Computed values

TiCo2CuAl2 [Amm2] by r²SCAN -> mean atomic volume 12.3 Å^3/atom
chalcopyrite zinc tin arsenide by GGA-PBEsol -> mean atomic volume 25.1 Å^3/atom; vs observed: volume 25.04 Å³/atom (diffraction)
ordered Zr0.5Ti0.5Ni2 [Cmmm] by EAM (force field) (remark: doubtful: it relaxed to a cell whose proportions differ from the given one's by over 8%) -> mean atomic volume 13.3 Å^3/atom
NbNi3 [P63/mmc] by r²SCAN -> mean atomic volume 12.0 Å^3/atom; vs observed: NbNi3 (Pmmn): volume 12.44 Å³/atom (diffraction)
PtCoRuNb [Pmmm] by r²SCAN -> mean atomic volume 14.0 Å^3/atom
MoNbS4 [R-3m], superlattice with 1/1 periodicity by GFN1-xTB (tight binding) (remark: doubtful: it relaxed to a cell whose proportions differ from the given one's by over 8%) -> mean atomic volume 17.1 Å^3/atom
Pt4Co3Mo [I4/mmm] by PET-OMat-S (machine-learned potential) -> mean atomic volume 13.9 Å^3/atom
Zn3NiGdCe [Pmm2], superlattice with 1/1 periodicity by PET-OMat-S (machine-learned potential) -> mean atomic volume 20.1 Å^3/atom
AlZn2La4 [R-3m] by HSE -> mean atomic volume 29.5 Å^3/atom
Al2AuKO4 [P-6m2], superlattice with 1/1 periodicity by GGA-PBEsol -> mean atomic volume 10.9 Å^3/atom
ordered CdSe0.5S0.5 [P3m1], superlattice with 1/1 periodicity by r²SCAN -> mean atomic volume 27.2 Å^3/atom
BaCuSi2 [Cmcm] by r²SCAN+D4 -> mean atomic volume 21.1 Å^3/atom
ZnFe4Ta [F-43m] by GGA-PBEsol -> mean atomic volume 12.1 Å^3/atom
Zr3SiB [Cmcm] by r²SCAN -> mean atomic volume 18.1 Å^3/atom
3R-NbSe2 [R3m] by HSE06+D3(BJ) -> mean atomic volume 20.2 Å^3/atom; vs observed: volume 21.62 Å³/atom (diffraction)
ordered Hf0.5Zr0.5Ge2 [C2/m], superlattice with 2/2 periodicity by GGA-PBEsol -> mean atomic volume 17.6 Å^3/atom